DFT results

Q: What does WC give for PtNiGe2 (space group Pmc21)?
A: The electronic density of states near the Fermi level (within about 0.2 eV) is 0.284 states/eV per atom.

Task: estimate the rev-vdW-DF2 result for Sn2SeTe3 (space group P3m1) (on the lattice of Mo2SeTe3).
Answer: electronic density of states near the Fermi level (within about 0.2 eV) 0.672 states/eV per atom

Task: estimate the DFT-PBEsol result for NiPd (space group R-3m).
Answer: electronic density of states near the Fermi level (within about 0.2 eV) 1.605 states/eV per atom, Fermi velocity averaged over the Fermi surface 2.917 10⁵ m/s, degree of spin polarisation around EF -75.84 % and max. atomic spin moment ms 0.781 μ_B

Q: What does optB88-vdW give for C54 TiGe2 (space group Fddd)?
A: The electronic density of states near the Fermi level (within about 0.2 eV) is 0.384 states/eV per atom.

Q: What does DFT-r2SCAN give for Mg2GeZnS4 (space group P4mm) (+1.5% shear strain between [100] and [001]) (remark: doubtful: the cells may differ in a second way, such as a distortion that only some of them made, so their differences needn't come from the stated change)?
A: The electronic density of states near the Fermi level (within about 0.2 eV) is 0.027 states/eV per atom and the total energy per atom referenced to zero strain is -1.199 meV atom⁻¹.

Task: estimate the revPBE result for Ni6PtFe (space group P4/mmm) (shear strain of +3.6% between the [110] and [001] directions).
Answer: electronic density of states near the Fermi level (within about 0.2 eV) 1.176 states/eV per atom, degree of spin polarisation around EF -65.45 % and max. atomic spin moment ms 2.904 μ_B

Q: What does DFT (LDA) give for GaCo2CuO4 (space group C2/m) ((100) biaxial strain, ε∥ = +2.4%, ε⊥ = 0)?
A: The electronic density of states near the Fermi level (within about 0.2 eV) is 0.312 states/eV per atom, the total energy per atom referenced to zero strain is 12.83 meV atom⁻¹ and the average of the two in-plane principal stresses (tension taken as positive) is 8.820 GPa.

Experimentally, NbN (Fm-3m) has a shear modulus of 165 GPa (Voigt average of elastic constants measured by neutron scattering), a Young's modulus of 360 GPa (cubic, 298 K), a C11 of 608 GPa (295 K, neutron scattering) and a C12 of 134 GPa (295 K, neutron scattering).
Task: estimate the DFT-PBE result for NbN (space group Fm-3m).
Answer: electronic density of states near the Fermi level (within about 0.2 eV) 0.497 states/eV per atom, Fermi velocity averaged over the Fermi surface 8.303 10⁵ m/s, polycrystalline shear modulus in the Voigt-Reuss-Hill approximation 135.0 GPa, E_Hill 353.6 GPa, C11 655.9 GPa and C12 135.5 GPa

Task: estimate the rev-vdW-DF2 result for FeCrCl4 (space group Cm) ((001)-plane biaxial strain: -2.4%).
Answer: electronic density of states near the Fermi level (within about 0.2 eV) 0.524 states/eV per atom, degree of spin polarisation around EF -52.94 %, max. atomic spin moment ms 3.574 μ_B, total energy per atom referenced to zero strain 6.989 meV atom⁻¹ and average of the two in-plane principal stresses (tension taken as positive) -2.158 GPa

Task: estimate the DFT-r2SCAN result for CoRuSi2 (space group P2_1) ((001)-plane biaxial strain: -3%) (remark: doubtful: the average over energy may be far from the value at the Fermi level itself, and can even change the other way).
Answer: electronic density of states near the Fermi level (within about 0.2 eV) 0.117 states/eV per atom and degree of spin polarisation around EF -3.12 %

Q: What does DFT-PBEsol give for MoCrN2 (space group Pmm2) ((001) biaxial strain, ε∥ = +2%, ε⊥ = 0)?
A: The electronic density of states near the Fermi level (within about 0.2 eV) is 0.697 states/eV per atom and the Fermi velocity averaged over the Fermi surface is 3.247 10⁵ m/s.

Q: What does DFT-PBEsol give for PtCu (space group Cmmm) (remark: doubtful)?
A: The electronic density of states near the Fermi level (within about 0.2 eV) is 0.476 states/eV per atom.

Task: estimate the revTPSS result for InCuAu2 (space group Pmmm).
Answer: electronic density of states near the Fermi level (within about 0.2 eV) 0.286 states/eV per atom and Fermi velocity averaged over the Fermi surface 11.39 10⁵ m/s

Task: estimate the DFT (LDA) result for Al2Cd4AgIr (space group R3m) (pressurized to 20 GPa).
Answer: electronic density of states near the Fermi level (within about 0.2 eV) 0.254 states/eV per atom

Q: What does DFT-r2SCAN give for cubic perovskite TaSrO3?
A: The electronic density of states near the Fermi level (within about 0.2 eV) is 0.225 states/eV per atom.

Task: estimate the optB88-vdW result for MoReS2Te2 (space group P3m1) ((0001)-plane biaxial strain: -1%).
Answer: electronic density of states near the Fermi level (within about 0.2 eV) 0.478 states/eV per atom, total energy per atom referenced to zero strain 2.140 meV atom⁻¹ and average of the two in-plane principal stresses (tension taken as positive) -1.533 GPa

Q: What does DFT-PBEsol give for CuW (space group P4/nmm) ((100)-plane biaxial strain: +1.6%)?
A: The electronic density of states near the Fermi level (within about 0.2 eV) is 0.591 states/eV per atom, the Fermi velocity averaged over the Fermi surface is 3.702 10⁵ m/s, the total energy per atom referenced to zero strain is 6.119 meV atom⁻¹ and the average of the two in-plane principal stresses (tension taken as positive) is 4.261 GPa.

Q: What does LDA+SOC give for Nb (space group Im-3m)?
A: The electronic density of states near the Fermi level (within about 0.2 eV) is 1.556 states/eV per atom and the Fermi velocity averaged over the Fermi surface is 5.482 10⁵ m/s.

Q: What does vdW-DF-cx give for PtW3 (space group Pm-3m)?
A: The electronic density of states near the Fermi level (within about 0.2 eV) is 0.739 states/eV per atom and the Fermi velocity averaged over the Fermi surface is 6.372 10⁵ m/s.

Task: estimate the DFT (LDA) result for SnGe3 (space group P3m1) (+0.8% biaxial strain in the (0001) plane).
Answer: electronic density of states near the Fermi level (within about 0.2 eV) 0.062 states/eV per atom, total energy per atom referenced to zero strain 1.418 meV atom⁻¹ and average of the two in-plane principal stresses (tension taken as positive) 1.180 GPa

Task: estimate the DFT-PBE result for Bi2Rb (space group Fd-3m) ((001)-plane biaxial strain: +2%) (remark: doubtful: the k-mesh, or the interpolation on it, may be too coarse).
Answer: electronic density of states near the Fermi level (within about 0.2 eV) 0.662 states/eV per atom

Task: estimate the DFT-r2SCAN result for BiSrNO2 (space group I4/mcm) (remark: doubtful).
Answer: electronic density of states near the Fermi level (within about 0.2 eV) 0.346 states/eV per atom

Task: estimate the BLYP result for Nb2HfCN2 (space group P3m1).
Answer: electronic density of states near the Fermi level (within about 0.2 eV) 0.491 states/eV per atom

Q: What does DFT-PBE give for Ba2ZrSnSe6 (space group P4/mmm)?
A: The electronic density of states near the Fermi level (within about 0.2 eV) is 0.405 states/eV per atom.